Calculated properties

TiSi4C5 [R3m] (at 6 GPa) was studied in DFT (LDA), where its volume equals 10.4 Å³ per atom. LaGaO3 [Imma] (biaxially strained by -1.6% in the (010) plane) was studied in PET-MAD-S 1.6 (machine-learned potential), where its volume equals 11.6 Å³ per atom. In experiments on unstrained LaGaO3 (Pnma), the volume is 11.78 Å³/atom (diffraction). Within PET-OMAD-S (machine-learned potential), GaInAsBi [R3m] is found to have a volume of 29.8 Å³ per atom. Within DFT (PBE), ordered ZnS0.8Te0.2 [R3m] is found to have a volume of 22.5 Å³ per atom. PtAuIn4 [R-3m] was studied in DFT (PBEsol), where its volume equals 22.3 Å³ per atom. Within rigid-ion Morse (force field), Li2SiO3 [Cmc21] (biaxially strained by -1.2% in the (001) plane) is found to have a volume of 9.9 Å³ per atom. When unstrained Li2SiO3 (Cmc21) is measured, the volume is 9.83 Å³/atom (298 K, diffraction). GaAlN2 [P3m1] (-1% biaxial strain in the (0001) plane) was studied in PET-MAD-S 1.6 (machine-learned potential), where its volume equals 10.7 Å³ per atom. ordered ZnS0.5Se0.5 [P-4m2] (+2.4% [001] uniaxial strain) was studied in Stillinger-Weber (force field), where its volume equals 21.6 Å³ per atom. Within DFT (PBE), NbMoSi [P-62m] is found to have a volume of 15.5 Å³ per atom. BaFe2PbO6 [P4/mmm] was studied in DFT (PBE), where its volume equals 12.2 Å³ per atom. In2AlAs2Sb [Imm2] was studied in DFT (LDA), where its volume equals 27.7 Å³ per atom. ordered Zr0.75Ti0.25O2 [P-4m2] (P = 2 GPa) was studied in rigid-ion Morse (force field) (remark: doubtful), where its volume equals 10.7 Å³ per atom. TaTe4 [P4/mcc] was studied in PET-OMAD-S (machine-learned potential), where its volume equals 28.8 Å³ per atom. When TaTe4 (P4cc) is measured, the volume is 28.89 Å³/atom (diffraction). Within optB86b-vdW, In4TeSeS2 [P3m1] is found to have a volume of 29.5 Å³ per atom. InGaP2 [P3m1] was studied in PET-OMAD-S (machine-learned potential), where its volume equals 22.7 Å³ per atom. Within GFN1-xTB (tight binding), Ti4VCN4 [Immm] (biaxially strained by -1% in the (001) plane) is found to have a volume of 8.6 Å³ per atom.